Calculated properties

| formula | space group | case | functional | remark | result | measured |
|---|---|---|---|---|---|---|
| CuNbPtRh | I-4m2 | - | r²SCAN+D3(BJ)+SOC | - | D(E) averaged from about 0.2 eV below to about 0.2 eV above E_F 0.408 states/eV per atom; ⟨v_F⟩ 5.713 10⁵ m/s | - |
| Cu2MgMnS4 | I-42m | In atom occupying a Cu lattice site (In_Cu), 1 in 8 | DFT-HSE06 | - | M_tot per cell 14 μ_B; maximum atom-resolved spin moment 3.936 μ_B | - |
| AgAlHg2Se4(100) slab | I-42m | 6.0 Å film | PBEsol+D3 | - | VBM depth below vacuum 5.77 eV | - |
| Al3Ru6Ti2W | P-3m1 | Hf atom occupying a Ti lattice site (Hf_Ti), 1 in 6 | DFT-r2SCAN | - | substitution energy E_sub 0.17 eV | - |
| ZrTiSe2Te2 | P3m1 | neutral Te vacancy (next to 3 Zr), 24-atom cell | r²SCAN+D3(BJ) | - | average outward relaxation of the first-neighbor shell around the defect 0.012 Å; maximum host-atom displacement Δr_max 0.028 Å | - |
| Pt3S4SeTe | R3 | atomically thin sheet, 2 layers | HSE06+D3 | - | calculated E_gap 1.15 eV | - |
| Al3PtSi2Y3(10-10) slab | P-62m | 5.9 Å film | PET-OMAD-S (machine-learned potential) | - | γ_surf 1.34 J m-2 | - |
| Co6FeGa3(010) slab | P2_1/m | 4.0 Å film | vdW-DF-cx | - | D(E) averaged from about 0.2 eV below to about 0.2 eV above E_F 1.229 states/eV per atom; spin polarisation in the vicinity of the Fermi level -57.20 %; maximum atom-resolved spin moment 2.740 μ_B | - |
| Bi2Mg4N | I4/mmm | - | DFT-PBEsol | - | frequency of the lowest Γ-point optical mode (negative values denote imaginary frequencies) 54.42 cm-1 | - |
| Sb2SSeTe | C2/m | - | rev-vdW-DF2 | - | E_form -0.26 eV per atom | - |
| Ca2RuIrO6 | C2/m | - | DFT-r2SCAN | doubtful: two programs disagree under PBEsol | extinction coefficient k at 193 nm 1.494 | - |
| PdPt3Sb4Sr2 | P-4m2 | neutral Pd on the Sb site (Pd_Sb) (site 3 of 3), 30-atom cell, from the pure elements | PET-OMat-S (machine-learned potential) | - | formation enthalpy 1.57 eV | - |
| Cd2SnGeAs4 | I-4 | (100) surface, 15.1 Å film | r²SCAN+rVV10 | - | electron affinity 4.10 eV | - |
| Ru6V5Zn(010) slab | Cmmm | 18.9 Å film | DFT (LDA) | - | calculated E_gap 0.00 eV | - |
| CaIrO3 | Cmcm | (110) surface, 12.1 Å film | DFT-HSE06 | doubtful: it includes the strain energy of another functional's geometry | γ_surf 1.60 J m-2 | - |
| Y2Rh2Zn | Immm | - | WC | - | D(E) averaged from about 0.4 eV below to about 0.4 eV above E_F 0.530 states/eV per atom | - |
| ordered InP0.5As0.375Sb0.125 | P3m1 | neutral Sb on the P site (Sb_P) (site 3 of 4), 48-atom cell, from the pure elements | DFT-PBEsol | - | formation enthalpy 0.33 eV | - |
| Ca2N3P | Cmce | - | DFT-HSE06 | - | E_form -1.17 eV per atom | - |
| silicon | - | - | HISS | - | calculated E_gap 1.43 eV | band gap 1.1 eV (diamond cubic) |
| N3Ti2Zr2(001) slab | C2/m | 15.3 Å film | r²SCAN+SOC | - | work function φ 3.53 eV | - |
| Al2S2Se | C2/m | atomically thin sheet, 1 layer | r²SCAN+D3(BJ) | doubtful | VBM depth below vacuum 6.09 eV | - |
| BaGe2Mn2(100) slab | I4/mmm | 8.1 Å film | SOGGA | - | calculated E_gap 0.00 eV | - |
| SnSi9 | Cm | - | DFT-HSE06 | doubtful: the k-points may have missed a band edge, or a crossing of bands | calculated maximum gap around the Fermi energy 0.729 eV; calculated ε(lowest unoccupied) − ε(highest occupied) 0.729 eV | - |
| ordered Hf0.75Zr0.25O2 | C2/m | neutral vacant O site (Va_O) (site 3 of 3), 36-atom cell, from the pure elements | r²SCAN+rVV10 | doubtful: it includes the strain energy of another functional's geometry | formation enthalpy 7.37 eV | - |